{"compound": "BiGeV", "space_group": "I4mm, No. 107", "method": "LDA", "remark": "without LO-TO splitting", "highest zone-center phonon frequency [cm⁻¹]": 250}
{"compound": "O4SiZn2", "space_group": "I-42m, No. 121", "method": "vdW-DF", "remark": "without LO-TO splitting", "highest zone-center phonon frequency [cm⁻¹]": 844}
{"compound": "hexagonal Li3P", "space_group": "P6_3/mmc, No. 194", "method": "GGA-PBEsol", "remark": "without LO-TO splitting", "highest zone-center phonon frequency [cm⁻¹]": 492}
{"compound": "beta-NOTa", "system": "under biaxial strain of +1.6% in the (010) plane, other dimensions fixed", "lab value": "unstrained NOTa (P21/c): highest zone-centre phonon = 835 cm⁻¹ (powder, Raman at ambient conditions)", "method": "r²SCAN", "remark": "without LO-TO splitting", "highest zone-center phonon frequency [cm⁻¹]": 820}
{"compound": "BePbS4Zn2", "space_group": "I-42m, No. 121", "system": "fixed BeHgZn2S4 cell", "method": "HSE", "remark": "without LO-TO splitting", "highest zone-center phonon frequency [cm⁻¹]": 581}
{"compound": "Cd3HgTe4", "space_group": "Amm2, No. 38", "system": "fixed HgZn3Te4 cell", "method": "r²SCAN", "remark": "without LO-TO splitting", "highest zone-center phonon frequency [cm⁻¹]": 198}
{"compound": "delta′-NNb", "space_group": "P6_3/mmc, No. 194", "system": "+0.8% uniaxial strain parallel to [0001]", "method": "HSE", "remark": "without LO-TO splitting", "highest zone-center phonon frequency [cm⁻¹]": 685}
{"compound": "MgMo2Rh3", "space_group": "P4/mmm, No. 123", "method": "GGA-PBEsol", "remark": "without LO-TO splitting", "highest zone-center phonon frequency [cm⁻¹]": 291}
{"compound": "spinel MgV2O4", "space_group": "Fd-3m", "method": "GGA-PBEsol", "remark": "not the ground state; without LO-TO splitting", "highest zone-center phonon frequency [cm⁻¹]": 674}
{"compound": "B6Hf2Y", "space_group": "P6/mmm, No. 191", "method": "PET-OMat-S (machine-learned potential)", "remark": "without LO-TO splitting", "highest zone-center phonon frequency [cm⁻¹]": 781}
{"compound": "NO2", "space_group": "Im-3", "system": "at 4 GPa", "lab value": "NO2 (Im-3) at ambient pressure: highest zone-centre phonon = 1724 cm⁻¹ (Raman)", "method": "r2SCAN+D3(BJ)", "remark": "without LO-TO splitting", "highest zone-center phonon frequency [cm⁻¹]": 1819}
{"compound": "CaInP", "space_group": "P3m1, No. 156", "method": "GGA-PBEsol", "remark": "without LO-TO splitting", "highest zone-center phonon frequency [cm⁻¹]": 259}
{"compound": "AsGe4Li2Sb5", "space_group": "Cm, No. 8", "method": "r²SCAN", "remark": "without LO-TO splitting", "highest zone-center phonon frequency [cm⁻¹]": 442}
{"compound": "Ta6O", "space_group": "C2/m", "system": "at 10 GPa", "method": "r²SCAN", "remark": "without LO-TO splitting", "highest zone-center phonon frequency [cm⁻¹]": 685}
{"compound": "Li2S5Sr2Th", "space_group": "C2/m, No. 12", "method": "HISS+SOC", "remark": "without LO-TO splitting", "highest zone-center phonon frequency [cm⁻¹]": 404}
{"compound": "HfO4Zr", "space_group": "P2/c, No. 13", "method": "PET-OMAD-S (machine-learned potential)", "remark": "without LO-TO splitting", "highest zone-center phonon frequency [cm⁻¹]": 775}
{"compound": "GeHf2O8Sn", "space_group": "Cmm2, No. 35", "method": "PET-OMat-S (machine-learned potential)", "remark": "without LO-TO splitting", "highest zone-center phonon frequency [cm⁻¹]": 763}
{"compound": "B4InTi3", "space_group": "Pmmm, No. 47", "method": "MACE-MPA-0 (machine-learned potential)", "remark": "without LO-TO splitting", "highest zone-center phonon frequency [cm⁻¹]": 837}
{"compound": "O2S", "space_group": "P2_1, No. 4", "system": "at 1.5 GPa", "lab value": "O2S (Aea2) at ambient pressure: highest zone-centre phonon = 1322 cm⁻¹ (infrared absorption)", "method": "CHGNet 0.3.0+D3(BJ) (machine-learned potential)", "remark": "doubtful: it relaxed to a cell whose proportions differ from the given one's by over 8%; without LO-TO splitting", "highest zone-center phonon frequency [cm⁻¹]": 1180}
{"compound": "AgFrS", "space_group": "Cmcm, No. 63", "method": "GGA-PBEsol", "remark": "without LO-TO splitting", "highest zone-center phonon frequency [cm⁻¹]": 356}
{"compound": "Ba2H4Pt", "space_group": "I4/mmm, No. 139", "method": "PET-OMAD-S (machine-learned potential)", "remark": "without LO-TO splitting", "highest zone-center phonon frequency [cm⁻¹]": 1949}
{"compound": "Co2GeRuSi2", "space_group": "P4mm, No. 99", "method": "PET-OMat-S (machine-learned potential)", "remark": "without LO-TO splitting", "highest zone-center phonon frequency [cm⁻¹]": 368}
{"compound": "Al4LuS8Sc", "space_group": "C2/m, No. 12", "method": "GGA-PBEsol", "remark": "without LO-TO splitting", "highest zone-center phonon frequency [cm⁻¹]": 391}
{"compound": "AlF6Rb2", "space_group": "P-3m1, No. 164", "method": "BEEF-vdW", "remark": "without LO-TO splitting", "highest zone-center phonon frequency [cm⁻¹]": 516}
{"compound": "Cu3Au-type Ni3Sn", "system": "+0.8% uniaxial strain parallel to [001]", "method": "GGA-PBEsol", "remark": "without LO-TO splitting", "highest zone-center phonon frequency [cm⁻¹]": 262}
{"compound": "AuGaNSr2", "space_group": "P4/mmm, No. 123", "method": "GGA-PBEsol", "remark": "without LO-TO splitting", "highest zone-center phonon frequency [cm⁻¹]": 466}
{"compound": "ScZn2", "space_group": "P6/mmm", "system": "-3% biaxial strain in the (0001) plane", "method": "r²SCAN", "remark": "without LO-TO splitting", "highest zone-center phonon frequency [cm⁻¹]": 256}
{"compound": "AsCl6K2Tl", "space_group": "R3, No. 146", "method": "r²SCAN", "remark": "without LO-TO splitting", "highest zone-center phonon frequency [cm⁻¹]": 257}
{"compound": "GeMoY", "space_group": "P4/nmm, No. 129", "method": "SevenNet-l3i5 (machine-learned potential)", "remark": "without LO-TO splitting", "highest zone-center phonon frequency [cm⁻¹]": 229}
{"compound": "Cl3InTl", "space_group": "R3, No. 146", "system": "+0.75% isotropic strain within the (0001) plane", "method": "GGA-PBEsol", "remark": "without LO-TO splitting", "highest zone-center phonon frequency [cm⁻¹]": 248}
{"compound": "Fe6GeTl", "space_group": "P4/mmm, No. 123", "method": "r²SCAN", "remark": "without LO-TO splitting", "highest zone-center phonon frequency [cm⁻¹]": 280}
{"compound": "Ba2Mn3As2O2", "space_group": "I-4m2", "method": "GGA-PBEsol", "remark": "without LO-TO splitting", "highest zone-center phonon frequency [cm⁻¹]": 410}